Computed values

According to r2SCAN, the (11-20) surface plane of ZrNb3C2N2 [P3m1, No. 156] (4.6-Å-thick slab) has a near-Fermi-level density of states (DOS, window half-width ≈ 0.2 eV) of 0.715 states/eV per atom.
At the r2SCAN level, a neutral La vacancy in lanthanum oxide [C2/m, No. 12] (30-atom supercell at -2.4% (10-10) epitaxial strain) shows a computed largest E_g near the Fermi energy of 2.932 eV and a computed HOMO-LUMO energy gap ΔE_HL of 0.344 eV. In experiments on undoped La2O3 (P-3m1), the band gap is 6.0 eV (indirect, approximate).
According to PBEsol, AuCuSn8 [C222, No. 21] has a mean atomic volume of 24.1 A^3/atom.
According to rev-vdW-DF2, an ultrathin sheet of vanadium diselenide [P-3m1, No. 164] (1-layer) (remark: not the ground state) has a WF of 5.20 eV. Experimentally, VSe2 (P-3m1) has a work function of 5 eV (film, 1 layer, 300 K, synchrotron photoemission).